Simulation summary

Compound & Symmetry & System & experiment & Method & Remark & Result \\
\hline
SrNiZnGa & R3m & - & - & MACE-MPA-0 (machine-learned potential) & without LO-TO splitting & ω$_{max}$(Γ) 205 cm^-1 \\
BaTiF$_{6}$ (barium hexafluorotitanate) & R$\bar{3}$m & [11$\bar{2}$0] axis strained uniaxially by +2.4% & - & PET-OMat-S (machine-learned potential) & - & atomic volume 15.2 Å³ per atom \\
zinc-blende magnesium sulphide & - & - & MgS (Fm-3m): volume = 17.61 Å³/atom (diffraction) & hybrid DFT (HSE06) & - & atomic volume 22.6 Å³ per atom \\
ScSb$_{2}$ & I4/mcm & - & - & MS-B86bl & - & heat of formation -0.56 eV atom⁻¹ \\